First-principles data

In2Ga2S3Te (No. 8)
functional: PET-OMAD-S+D3(BJ) (machine-learned potential)
bulk modulus B0: 30 GPa

HfO2 (001) surface (No. 61), film 5.1 angstroms in thickness
functional: DFT (PBE)
calculated band gap: 3.22 eV
measured: HfO2 (phase not stated): band gap = 5.6 eV (approximate, gate dielectric)

KSbS2 (001) surface (No. 15), film 8.8 angstroms in thickness
functional: DFT (LDA)
calculated band gap: 0.95 eV
measured: bulk KSbS2 (C2/c): band gap = 1.67 eV (polycrystal, 300 K, database entry flagged as not calculated)

Cd4Mg2Zn2Se3Te5 (No. 6)
functional: GLLB-SC
directionally averaged hole effective mass (harmonic mean): 0.313 m0

InGa2Sb3 (I-4m2)
functional: PBEsol+D3(BJ)
remark: doubtful: it includes the strain energy of another functional's geometry
formation energy per atom: -0.03 eV per atom

spinel Lu2CdSe4, neutral Cd_Lu, supercell of 28 atoms
functional: DFT (PBEsol)
mean radial displacement of the defect's first coordination shell (positive outward): 0.023 Å
maximum atomic displacement in the host lattice: 0.034 Å

In3Ga2AlN6 (No. 156), neutral V_N (site 2 of 6), supercell of 36 atoms
functional: DFT (PBE)
remark: doubtful
total spin moment per cell: 0.110 μB
maximum spin magnetic moment on a single atom: 0.006 μB

Ba2Bi2O2Se3 (010) surface (No. 12), film 8.3 angstroms in thickness
functional: DFT (PBE)
ionization potential: 4.21 eV

GaP, (0001) film, about 13 Å thick, with B for the outermost Ga
functional: DFT (PBE)
avg. NN distance rNN: 2.263 Å
vertical distance between the top and bottom atoms: 8.575 Å
substituent–host nearest-neighbor distance in the film: 2.242 Å

WSSe (P-6m2), neutral W vacancy (next to 6 S), 24-atom cell
functional: DFT (LDA)
maximum spin magnetic moment on a single atom: 0.000 μB

Mo3Se4S2, 2D sheet
functional: hybrid DFT (HSE06)
calculated band gap: 1.98 eV

SnSi3 (11-20) surface (No. 160), slab thickness 10.2 Å, H-passivated
functional: DFT (r2SCAN)
surface energy referenced to the bulk and molecular H2: 0.094 J m-2

ZrSi4GeN8 (No. 82)
functional: DFT (PBE)
static dielectric constant ε0: 14.8

Mg5ZnO6 (Cm), neutral O vacancy (site 5 of 6), 36-atom cell, from the pure elements
functional: DFT (LDA)
remark: doubtful: it includes the strain energy of another functional's geometry
defect formation enthalpy ΔHf: 6.06 eV

LiAsSe2 (110) surface (No. 12), film 16.2 angstroms in thickness
functional: HSE06@PBE
EA: 4.76 eV

HfTiN2Br2 (No. 11)
functional: DFT (LDA)
remark: doubtful
me*: 0.43 m0

K2BiNbO6 (No. 225), Mo_Bi, 1 out of 4
functional: DFT (PBEsol)
calculated widest gap in the density of states around EF: 0.387 eV
calculated gap between the highest occupied and lowest unoccupied levels: 0.000 eV

WMoS2Se2 (No. 187), neutral V_S, supercell of 24 atoms
functional: PBE+D3(BJ)
calculated widest gap in the density of states around EF: 0.281 eV
calculated gap between the highest occupied and lowest unoccupied levels: 0.281 eV
measured: WMoS2Se2 (alloy, P63/mmc): optical gap = 1.74 eV (nanostructure, UV-Vis absorbance)

Sn3Ge7 (Cm), neutral Ge vacancy (site 2 of 7), 30-atom cell
functional: DFT (PBEsol)
mean radial displacement of the defect's first coordination shell (positive outward): -0.362 Å
maximum atomic displacement in the host lattice: 0.471 Å

Co6Cu (R-3m), (11-20) surface, 4.9 Å film
functional: DFT (PBEsol)
avg. NN distance rNN: 2.359 Å
geometric slab thickness excluding atomic radii: 3.654 Å
minimum distance between any two atoms: 2.332 Å

fluorite CdF2 (Fm-3m), (111) surface, 15.8 Å film
functional: RPBE
remark: doubtful: it includes the strain energy of another functional's geometry
E_surf: 0.15 J m-2

RhPd2 (No. 164)
functional: DFT (r2SCAN)
calculated band gap: 0.00 eV

MgZn4SSe4 (11-20) surface (No. 160), film 4.0 angstroms in thickness
functional: DFT (PBEsol)
calculated band gap: 2.51 eV

3R-AgInO2 (11-20) surface, film 8.2 angstroms in thickness
functional: vdW-DF-cx
EA: 4.57 eV

K4ZnP2 (11-20) surface (No. 166), film 11.3 angstroms in thickness
functional: PBE+D3
remark: doubtful: it includes the strain energy of another functional's geometry
E_surf: 0.40 J m-2

HfZrTi4N6 (No. 2), neutral V_Ti (site 1 of 2), 24-atom supercell, elemental reference states
functional: DFT (r2SCAN)
defect formation enthalpy ΔHf: 3.25 eV

PdNiSi2 (No. 11)
functional: DFT (PBEsol)
density of states within about 0.2 eV of the Fermi energy: 0.310 states/eV per atom

Al2NP (P3m1), (11-20) surface, 5.2 Å film
functional: DFT (PBE)
remark: doubtful: it includes the strain energy of another functional's geometry
E_surf: 0.66 J m-2

Cu2O (111) surface (No. 224), film 9.8 angstroms in thickness
functional: RPBE
EA: 4.01 eV
measured: Cu2O (cuprite, Pn-3m): electron affinity = 3.1 eV (300 K, approximate value)

InGaSb2 (No. 8)
functional: DFT (LDA)
remark: doubtful
mean Fermi velocity ⟨vF⟩: 8.883 10⁵ m/s

HfZrO4 (Pmmn)
functional: DFT (PBE)
cell volume per atom: 11.4 Å^3/atom

AlGaP2 (No. 115)
functional: GFN1-xTB (tight binding)
cell volume per atom: 21.9 Å^3/atom